Within r²SCAN, Ti2SrBaO6 (space group #38) is found to have a lattice constant a of 7.891 Å, a cell length b of 5.613 Å and a c-axis length of 5.625 Å.
A (110)-oriented surface of AlAs (10.0 Å thick) was studied in PBEsol, where its γ_surf equals 0.82 J m⁻².
Within PBE+D3(BJ), a sheet of WMoS3Se (space group Pm) (2 layers) (remark: doubtful) is found to have an ionization potential of 5.62 eV.
Within LDA, Zr substituting for Hf in HfNbSnS6 (space group P3m1) (1 in 4) (remark: doubtful: it includes the strain energy of another functional's geometry) is found to have a ΔE_sub of 0.04 eV.
A neutral C monovacancy in HfTi2CN2 (space group #44) (supercell size: 30 atoms, reference: pure elements) was studied in r²SCAN, where its E_f equals 1.81 eV.
Within PBEsol, a neutral Mo vacancy in W2MoCrN4 (space group P-3m1) (32-atom cell) (remark: doubtful) is found to have a mean outward NN displacement Δr around the defect of 0.005 Å and a largest displacement magnitude among host-lattice atoms of 0.090 Å.
Within r2SCAN+rVV10, In substituting for Zn in Zn3Al2S6 (space group R3) (1 in 9) (remark: doubtful: it includes the strain energy of another functional's geometry) is found to have a ΔE_sub of 1.94 eV.
TiHf2CN2 (space group #156) was studied in PET-OMat-S (machine-learned potential), where its incompressibility equals 244 GPa.
Within PBEsol, Ga2AsCl (space group #31) is found to have an average volume per atom of 21.0 A^3/atom.
A (11-20)-oriented surface of In3PSb2 (space group #156) (6.8 Å thick) was studied in PBE+D3, where its E_vac − E_CBM equals 4.29 eV.
GaAlIn8Sb10 (space group #8) was studied in PBE, where its mixing enthalpy with respect to Imm2 In4GaSb5 and Imm2 In4AlSb5 equals 0.151 meV per atom.
Within PBEsol, a (11-20)-oriented surface of Al4P3Sb (space group #160) (6.0 Å thick) (remark: doubtful) is found to have an average DOS within approximately ±0.2 eV of the Fermi level of 0.105 states/eV per atom.
A sheet of W2Se3S (space group #8) (2 layers thick) was studied in GLLB-SC, where its theoretical electronic band gap equals 1.91 eV.
Within PBE, a (10-11) film of Sb (~11 Å thick) (remark: doubtful: a label or description may not fit the structure that was computed) is found to have an average DOS within approximately ±0.2 eV of the Fermi level of 0.154 states/eV per atom.
Al6GaInP6As2 (space group #8) was studied in PBEsol (remark: doubtful), where its conduction-band effective mass equals 0.33 m0.
Ge5SiN8 (space group #82) was studied in HSE06@PBE, where its theoretical maximum bandgap in the neighbourhood of the Fermi energy equals 3.978 eV and its theoretical E_LUMO − E_HOMO equals 3.978 eV.
Experiment gives In3Al2P5 (alloy, P63mc) a band gap of 2.23 eV (nanostructure, 300 K, photoluminescence). Within PBEsol, the (100) surface of In3Al2P5 (space group I-4m2) (6.1 Å film) is found to have a theoretical electronic band gap of 0.33 eV.
A (110) film of CoAl (about 10 Å thick, with Ga for the outermost Al) was studied in PBE, where its magnetic moment equals 0.04 Bohr magnetons per atom.
Al2TiYO6 (space group #146) was studied in LDA, where its maximum atom-resolved spin moment equals 0.575 μB.
AlFe2Mn (space group #139) was studied in PBEsol, where its lattice constant a equals 3.960 Å and its c-axis length equals 5.587 Å.
ZnCdMg2Te4 (space group #156) was studied in HSE06@PBE, where its theoretical maximum bandgap in the neighbourhood of the Fermi energy equals 1.956 eV and its theoretical E_LUMO − E_HOMO equals 1.956 eV.
Within WC, a (100)-oriented surface of MoW2Si6 (space group #12) (15.6 Å thick) is found to have a WF of 4.49 eV.
Within PBE+D3(BJ), a sheet of SnTiS3Se (space group #6) (2 layers thick) is found to have a cleaving energy of 0.41 J m⁻².
As measured, bulk AgInTe2 (I-42d) has a smallest direct gap of 1.12 eV (300 K, absorption). Within PBE, the (110) surface of AgInTe2 (space group I-42d) (9.1 Å film) is found to have a theoretical min. direct gap of 1.001 eV.